Computed values

At the PBE level, hexagonal Au2HgSn (space group No. 187) shows a density of states within about 0.4 eV of the Fermi energy of 0.352 states/eV per atom.
At the PBE+D3(BJ) level, epsilon-LiV2O5 shows a volume of 12 Å^3/atom. When LiV2O5 (Cmcm) is measured, the volume is 12.53 Å³/atom (diffraction).
According to PBE+D3, trigonal InGaAlSb3 (space group No. 156) has a volume of 31 Å^3/atom.
According to PBEsol, orthorhombic ordered TaAs0.5P0.5 (space group No. 25) has a calculated band gap of 0.0 eV.
According to PBE, wurtzite ZnTe has a shear modulus (VRH average) of 22.11 GPa, a Hill-averaged Young's modulus of 57.78 GPa, an elastic modulus C11 of 81.31 GPa, an elastic modulus C12 of 36.86 GPa and an elastic modulus C13 of 29.97 GPa. In the lab, ZnTe (F-43m) shows a shear modulus of 23.4 GPa and a Young's modulus of 61.3 GPa (bulk sample, nanoindentation).
At the HSE06@PBE level, HfGeSi4N8 (space group Pm) (-1.2% biaxial strain in the (001) plane) shows a calculated band gap of 4.1 eV.
At the PBEsol level, TiSe2O6 (space group P21/c) shows a calculated minimum vertical band gap of 2.586 eV.
According to PET-OMAD-S (machine-learned potential), monoclinic ordered GaP0.75As0.25 (space group No. 8) ([010] axis strained uniaxially by +3%) has a strain energy of 6.255 meV per atom and an axial stress under uniaxial loading (tensile positive) of 3.160 GPa.